RbBe3FeF9 (space group P1, no. 1) | DFT (r2SCAN) | maximum local spin moment: 3.730 μB
LaBi2FeO6 (space group R3, no. 146) | LAK | maximum local spin moment: 4.122 μB
clinopyroxene CoGeO3, ferromagnetic order | PBE0 | maximum local spin moment: 2.732 μB [lab value: CoGeO3 (C2/c): ordered moment 4.39 μB (single crystal, for Co, 3 K, single-crystal neutron diffraction)]
K2NiO2 (space group I4/mmm, no. 139), (001) biaxial strain, ε = -3% | DFT (r2SCAN) | maximum local spin moment: 1.305 μB | strain energy per atom: 7.934 meV/atom | average of the two in-plane principal stresses (tension taken as positive): -2.092 GPa
CeLaSb2Te2 (space group P4mm), -1.5% uniaxial strain along [100] | DFT (r2SCAN) | maximum local spin moment: 0.753 μB
EuFe2Pt4Ga6 (space group Immm, no. 71) | PBE+U | maximum local spin moment: 6.710 μB
Ca3MnAl2Si3 (space group P63/mmc) | DFT-PBE | maximum local spin moment: 3.250 μB
V5NiO9F3 (space group Cm, no. 8) | DFT (r2SCAN) | maximum local spin moment: 1.770 μB
Sm2NbVO8 (space group I-4, no. 82) | DFT-PBEsol | maximum local spin moment: 4.936 μB
MgCoO2 (space group Pmmm, no. 47) | DFT-PBE | maximum local spin moment: 2.369 μB
VPbAs2Cl2 (space group P2/m, no. 10), pressure: 0.5 GPa | hybrid DFT (HSE06) | maximum local spin moment: 1.443 μB
Cs3RbFeO3 (space group P-1, no. 2) | DFT (r2SCAN) | maximum local spin moment: 3.500 μB
Mn2CoP (space group I-4, no. 82) | DFT-PBE | maximum local spin moment: 2.920 μB
Ca2Mn3Ge2 (space group Pmma, no. 51) | DFT-PBE | maximum local spin moment: 3.090 μB
AlVO2Se2 (space group P-6m2), at 4 GPa | PBE+D3(BJ) | maximum local spin moment: 0.342 μB
Sr5Cr2VO10 (space group I4mm, no. 107) | DFT (r2SCAN) | maximum local spin moment: 2.600 μB
KFeRuF6 (space group Imma, no. 74) | DFT (r2SCAN) | maximum local spin moment: 3.930 μB
RbSi3VO9 (space group P-6c2) | PBE+U | maximum local spin moment: 0.000 μB
VO2(B) (space group C2/m, no. 12), (100) biaxial strain, ε = +2% | hybrid DFT (HSE06) (remark: doubtful: the cells may be in different spin or electronic states, so their differences needn't come from the stated change) | maximum local spin moment: 0.832 μB
CeLaZn4 (space group Imm2, no. 44), (001) biaxial strain, ε = +1.5% | DFT-PBEsol | maximum local spin moment: 0.372 μB | strain energy per atom: 2.081 meV/atom | average of the two in-plane principal stresses (tension taken as positive): 1.145 GPa
Gd3Pd4Si4 (space group Immm) | PBE+U | maximum local spin moment: 6.950 μB
MnZrO3 (space group R-3, no. 148), same cell size and shape as MnTiO3 | PBE+U | maximum local spin moment: 4.411 μB
Pb2MnB2O6 (space group P21/c) | DFT (r2SCAN) | maximum local spin moment: 4.520 μB
TiCrCo2B2 (space group P-62m, no. 189) | DFT-PBE | maximum local spin moment: 0.610 μB
VCrBr6, sheet | hybrid DFT (HSE06) | maximum local spin moment: 3.097 μB
Ce2YLuO6 (space group P3m1) | DFT-PBEsol | maximum local spin moment: 0.886 μB
Fe3SeO6 (space group P-1, no. 2) | DFT (r2SCAN) | maximum local spin moment: 3.740 μB
RbVCl3 (space group P63/mmc, no. 194) | DFT-PBE | maximum local spin moment: 2.606 μB [lab value: ordered moment 2.3 μB (for V, extrapolated to 0 K)]
Mg4VN4 (space group P-43m) | HSEsol | maximum local spin moment: 1.224 μB
Lu2MnGeTe5 (space group P3m1), on the lattice of Sc2MnGeTe5 | DFT-PBEsol | maximum local spin moment: 4.444 μB
LaCo4B (space group P6/mmm, no. 191) | DFT-PBE | maximum local spin moment: 1.640 μB
Li2MnCl4 (space group Fmmm) | DFT (LDA) | maximum local spin moment: 4.214 μB